{"formula": "KNaLiAs", "sg": "R3m", "xc": "PBEsol", "lowest optical-branch frequency at the BZ center (negative for an imaginary mode) [1/cm]": 87.41}
{"formula": "Pb2Fe2OS2F2", "sg": "I4/mmm", "case": "under 2 GPa pressure", "xc": "PET-OMat-S (machine-learned potential)", "volume [Å^3/atom]": 16.8}
{"formula": "La2Ni3Sn", "sg": "P-6m2", "case": "cell parameters taken from La2Ni3Ge", "xc": "HSE06", "calculated band gap [eV]": 0.00}
{"formula": "La2LuAlS6", "sg": "R3", "xc": "MACE-MPA-0 (machine-learned potential)", "remark": "without LO-TO splitting", "ω_max(Γ) [1/cm]": 344}
{"formula": "monoclinic Ga2O3", "case": "-2% uniaxial deformation along [010]", "xc": "WC", "volume [Å^3/atom]": 10.6, "experiment": "unstrained Ga2O3 (C2/m): volume = 10.44 Å³/atom (273 K, diffraction)"}
{"formula": "KAg2SbSe4", "sg": "I-42m", "xc": "PET-OMat-S (machine-learned potential)", "remark": "without LO-TO splitting", "ω_max(Γ) [1/cm]": 228}
{"formula": "Cd3Sb2", "sg": "P-3m1", "xc": "PBEsol", "remark": "without LO-TO splitting", "ω_max(Γ) [1/cm]": 118}
{"formula": "CaCoMnGe2", "sg": "I-4m2", "case": "under biaxial strain of +1% in the (001) plane", "xc": "PET-OMat-S (machine-learned potential)", "strain energy E_s [meV per atom]": 1.229, "avg. in-plane stress (+ = tension) [GPa]": 1.135}
{"formula": "Ba2GaAl", "sg": "R3m", "case": "under biaxial strain of +1.5% in the (0001) plane", "xc": "PBEsol", "remark": "without LO-TO splitting", "ω_max(Γ) [1/cm]": 287}
{"formula": "MoWO6", "sg": "Cmm2", "xc": "HSE06", "formation energy from the elements [eV atom⁻¹]": -1.99}
{"formula": "TaW2MoP4", "sg": "P-6m2", "xc": "PBEsol", "average DOS within approximately ±0.2 eV of the Fermi level [states/eV per atom]": 0.403, "G_Hill [GPa]": 143.8, "Young's modulus (Voigt–Reuss–Hill average) [GPa]": 359.9, "elastic tensor component C11 [GPa]": 358.3, "elastic tensor component C12 [GPa]": 137.6, "elastic tensor component C13 [GPa]": 181.1}
{"formula": "Mg2Cd2Se3Te", "sg": "Pm", "xc": "PBEsol", "remark": "doubtful", "⟨ε_∞⟩": 6.297, "directionally averaged long-wavelength refractive index": 2.509}
{"formula": "γ-Ge3N4", "sg": "Fd-3m", "case": "-1.5% uniaxial deformation along [111]", "xc": "r2SCAN", "volume [Å^3/atom]": 9.8}
{"formula": "CuCl3", "sg": "C2/m", "xc": "rVV10", "remark": "not the ground state", "net magnetization [μB/atom]": 0.50}
{"formula": "PtAs", "sg": "P-3m1", "xc": "SCAN", "calculated band gap [eV]": 0.00}
{"formula": "Au2C", "sg": "P63/mmc", "xc": "MS-B86bl", "average DOS within approximately ±0.2 eV of the Fermi level [states/eV per atom]": 0.384}